Within PBE0, MgCdHg2Se4 [#121] is found to have a computed smallest direct gap of 1.704 eV, a shear modulus (Hill average) of 16.46 GPa, a Young's modulus (Hill average) of 44.52 GPa, an elastic constant C11 of 63.56 GPa, an elastic constant C12 of 44.63 GPa and an elastic constant C13 of 43.93 GPa.
Within DFT-PBEsol, Li2TlAsCl6 [#148] is found to have a computed smallest direct gap of 2.868 eV.
Within DSH, BaTiV2O8 [#164] is found to have a computed smallest direct gap of 5.174 eV.
Within DFT-HSE06, beta-BeO (ε_biax = +4.5% in the (110) plane) is found to have a computed smallest direct gap of 8.252 eV. Experiment gives unstrained BeO (P63mc) a band gap of 10.6 eV.
Within r2SCAN+D3(BJ), Ca2OS [#166] is found to have a computed smallest direct gap of 3.468 eV.
Within DFT-PBEsol, LaSb2O4Cl [#123] (constrained to the LuSb2O4Cl lattice) is found to have a computed smallest direct gap of 1.365 eV.
Sr2Ga2Al2TeS7 [#8] was studied in DFT-HSE06, where its computed smallest direct gap equals 3.799 eV.
GaAl3AsSb3 [#160] (-1.5% uniaxial deformation along [1-100]) was studied in TASK, where its computed smallest direct gap equals 1.252 eV.
Cs2H2FCl3 [#42] (+2.4% uniaxial deformation along [100]) was studied in DFT-HSE06, where its computed smallest direct gap equals 6.059 eV.
Within DFT-HSE06, Ga2Al3P3As2 [Imm2] is found to have a computed smallest direct gap of 2.252 eV.
Al2O3 [#12] (constrained to the Ga2O3 lattice) was studied in GW (G0W0 from r2SCAN), where its computed smallest direct gap equals 6.688 eV. Experimentally, unstrained Al2O3 (α (sapphire), R-3c) has a band gap of 8.8 eV.
half-Heusler TiIrSb [F-43m] (+1.2% uniaxial strain along [110]) was studied in DFT (LDA), where its computed smallest direct gap equals 1.636 eV. As measured, unstrained TiIrSb (F-43m) has a smallest direct gap of 2.4 eV (powder, diffuse reflectance).
Within AK13, ZnCd4SeTe4 [#44] is found to have a computed smallest direct gap of 1.787 eV.
Within MS2, Ag3AuSe2 [#155] (constrained to the Ag3AuS2 lattice) is found to have a computed smallest direct gap of 1.318 eV. When unstrained Ag3AuSe2 (I4132) is measured, the band gap is 0.9 eV (powder, diffuse reflectance).
Within HSE06+D3(BJ), 2H-WSe2 [P63/mmc] (-3% uniaxial strain along [11-20]) is found to have a computed smallest direct gap of 2.120 eV. Measurements on unstrained WSe2 (2H, P63/mmc) find a smallest direct gap of 1.73 eV.
Within DFT-HSE06, HfSnO4 [#65] is found to have a computed smallest direct gap of 4.148 eV.
Within PBE0-1/3, HfSnS4 [#156] (ε_biax = +0.75% in the (0001) plane) is found to have a computed smallest direct gap of 3.881 eV.
Within WC+SOC, ordered Mg0.5Cd0.5Se [#115] (constrained to the MgCdS2 lattice) is found to have a computed smallest direct gap of 1.613 eV.
Within r2SCAN+rVV10, AlBN2 [#7] is found to have a computed smallest direct gap of 3.709 eV.
GaAl3P3As [Pm] was studied in DFT (LDA), where its computed smallest direct gap equals 1.439 eV.
SnGeSi2O8 [Immm] was studied in DFT-PBEsol, where its computed smallest direct gap equals 2.471 eV.
InAl3Ga3P4Sb3 [#8] was studied in DFT-r2SCAN, where its computed smallest direct gap equals 0.647 eV.
Within r2SCAN+D3(BJ), MgAg2GeS4 [#121] is found to have a computed smallest direct gap of 1.341 eV.
Within DFT-HSE06, Y6MoO12 [#148] (+1.5% uniaxial deformation along [11-20]) is found to have a computed smallest direct gap of 3.713 eV.
Within DD-PBE0, GaAl3BP5 [#160] (ε_biax = +1% in the (0001) plane) is found to have a computed smallest direct gap of 1.526 eV.
tetragonal zircon BiVO4 was studied in vdW-DF-cx, where its computed smallest direct gap equals 2.727 eV.
Y3ScO6 [#148] was studied in GW (G0W0 from HSE06), where its computed smallest direct gap equals 6.703 eV.
Within DFT-HSE06, fluorite-type MgF2 is found to have a computed smallest direct gap of 9.410 eV. When MgF2 (P42/mnm) is measured, the optical gap is 11.8 eV (single crystal, approximate one-photon absorption edge).
Within DFT-PBEsol, CaHgBr2 [#166] is found to have a computed smallest direct gap of 3.317 eV.
Within optB88-vdW, WSeTe [#6] is found to have a computed smallest direct gap of 1.177 eV.
Within QSGW, 3C-AlN (-1.5% uniaxial deformation along [111]) is found to have a computed smallest direct gap of 6.818 eV. In experiments on AlN (F-43m), the smallest direct gap is 5.93 eV (film, spectroscopic ellipsometry).
In4GaP4As [#119] (at 1 GPa) was studied in HISS, where its computed smallest direct gap equals 1.800 eV.